Task: estimate the PET-OMat-S (machine-learned potential) result for hcp scandium.
Answer: atomic volume 24.7 Å3/atom
When it is measured, the volume is 24.81 Å³/atom (diffraction).

Q: What does SevenNet-0 (machine-learned potential) give for hexagonal YFeNi4 in P-6m2, #187?
A: The atomic volume is 13.9 Å3/atom.

Task: estimate the PBE+D3(BJ) result for 4H-stannic sulfide.
Answer: atomic volume 22.5 Å3/atom

Q: What does DFT (PBE) give for orthorhombic ordered Ga0.5Al0.5N in Pmn2_1, #31?
A: The atomic volume is 11.2 Å3/atom.